Crystal & Space group & Case & Method & Remark & Result & experimental value \\
\hline
orthorhombic CrTiHfN3 & #44 & - & r2SCAN & - & electronic DOS in a window of about ±0.4 eV centered on the Fermi energy 0.329 states/eV per atom; spin polarisation of the electronic states near the Fermi level -16.68 %; largest local spin magnetic moment μ_spin 2.552 μ_B & - \\
tetragonal Zr2TiCu & #123 & +3% biaxial strain in the (100) plane, other dimensions held & PBEsol & without LO-TO splitting & ω_max(Γ) 211 1/cm & - \\
trigonal SrLaAg2Sb2 & #164 & - & HSE06 & - & electronic DOS in a window of about ±0.2 eV centered on the Fermi energy 0.317 states/eV per atom & - \\
tetragonal FeBi2 & #140 & - & PET-OMat-S (machine-learned potential) & - & mean atomic volume 23.7 Å3/atom & - \\
orthorhombic SO2 & #40 & - & AFQMC & - & atomisation energy per atom 3.710 eV per atom & - \\
tetragonal ScInAl2N4 & #115 & - & rSCAN & - & mean atomic volume 12.5 Å3/atom & - \\
Pb3Sn3S4Se2 & P3m1 & +1% uniaxial strain along [0001] & r2SCAN & - & lowest q = 0 optical phonon frequency ν_opt (minus sign if imaginary) 16.78 1/cm & - \\
ZrNbV2N4 & Pmm2 & - & PET-OMat-S (machine-learned potential) & without LO-TO splitting & ω_max(Γ) 654 1/cm & - \\
tetragonal Ge3Si5 & #121 & - & r2SCAN & - & density 3.539 g/cm³; average distance from each atom to its closest neighbor 2.375 Å; a-axis lattice constant 5.519 Å; cell parameter along the c axis 11.04 Å; average Ge-site bond length (4 nearest neighbors) 2.400 Å & - \\
hexagonal Mn2Ge & #194 & - & PBEsol+SOC & - & net magnetic moment μ 1.36 μB per atom & - \\
orthorhombic LaCuO2 & #51 & - & r2SCAN & - & orientationally averaged effective hole mass (harmonic average) 1.099 mₑ & - \\
MoRh & P21/m & on the lattice of TaRh & SCAN+rVV10 & - & theoretical bandgap energy 0.00 eV & unstrained MoRh (phase not stated): band gap = 0 eV (a metal, no gap) \\
triclinic Cs2Zn3Zr2S8 & #2 & - & r²SCAN+rVV10 & - & mean atomic volume 26.7 Å3/atom & - \\
tetragonal In2NAs & #115 & -2.4% biaxial strain in the (001) plane & PBEsol & - & mean atomic volume 20.7 Å3/atom & - \\
tetragonal Ca2TeO & #123 & - & LDA & doubtful: it includes the strain energy of another functional's geometry & enthalpy of mixing ΔH_mix from the Fm-3m end members CaO and CaTe 722.5 meV atom⁻¹ & - \\
tetragonal CoCu5 & #123 & - & vdW-DF-C09 & - & theoretical bandgap energy 0.00 eV & - \\
MgAu2F8 & C2/m & -1.5% biaxial strain in the (001) plane & rVV10 & - & mean atomic volume 13.8 Å3/atom & unstrained MgAu2F8 (P21/c): volume = 14.02 Å³/atom (diffraction) \\
tetragonal In4N2PAs & #82 & - & PBE0 & - & theoretical smallest direct gap 0.888 eV & - \\
trigonal Hg6S3Se2Te & #157 & - & Stillinger-Weber (force field) & - & lowest q = 0 optical phonon frequency ν_opt (minus sign if imaginary) 48.11 1/cm & - \\
trigonal Ba3OS2 & #164 & +1.6% uniaxial strain along [1-100] & PBEsol & without LO-TO splitting & ω_max(Γ) 292 1/cm & - \\
tetragonal VAl2F4 & #139 & - & HSE06 & - & elastic stiffness coefficient c11 157.4 GPa; elastic stiffness coefficient c12 36.84 GPa; elastic stiffness coefficient c13 15.03 GPa; elastic stiffness coefficient c33 139.0 GPa; elastic stiffness coefficient c44 19.15 GPa; largest local spin magnetic moment μ_spin 1.902 μ_B & - \\
Zr2BiSb & R3m & -2.25% uniaxial strain along [0001] & r2SCAN & - & a-axis lattice constant 4.127 Å; cell parameter along the c axis 20.92 Å; density 8.284 g/cm³; average distance from each atom to its closest neighbor 2.903 Å; d_min(Zr–first shell) 2.851 Å; first-shell Zr bond distance (max.) 3.058 Å & - \\
cubic HfAuIn & #216 & - & HSE06 & - & theoretical bandgap energy 0.62 eV & - \\
tetragonal Pb2VO4 & #139 & - & rMS-RPBEl & - & net magnetic moment μ 0.14 μB per atom & - \\